Calculated properties

Task: estimate the r²SCAN result for WCeO4Cl (#7).
Answer: formation energy -2.85 eV/atom

Task: estimate the LDA result for potassium magnesium carbonate (#166).
Answer: formation energy -2.20 eV/atom

Q: What does rev-vdW-DF2 give for chalcopyrite zinc tin phosphide (#122)?
A: The formation energy is -0.20 eV/atom.
In the lab, ZnSnP2 (I-42d) shows a formation enthalpy of -86.6 kJ/mol.

Task: estimate the vdW-DF3-opt2 result for monoclinic lanthanum phosphate.
Answer: formation energy -3.21 eV/atom
In the lab, LaPO4 (P21/c) shows a formation enthalpy of -1912.5 kJ/mol (monoclinic, 298 K).

Task: estimate the r²SCAN result for Al2Fe3Si3O12 (#230).
Answer: formation energy -2.56 eV/atom
Measurements on it find a formation enthalpy of -5265.5 kJ/mol (almandine, 298 K, assessed for consistency with phase equilibria).

Task: estimate the rVV10 result for indium(III) chloride (#12).
Answer: formation energy -1.28 eV/atom
When it is measured, the formation enthalpy is -128.4 kcal/mol (298 K).

Q: What does r²SCAN give for B2 CoHf (#221)?
A: The formation energy is -0.41 eV/atom.
Experimentally, it has a formation enthalpy of -85.6 kJ/mol, or -0.4436 eV/atom (298 K, direct synthesis calorimetry).

Task: estimate the r2SCAN+D4 result for BiNbO4 (Pnna).
Answer: formation energy -2.35 eV/atom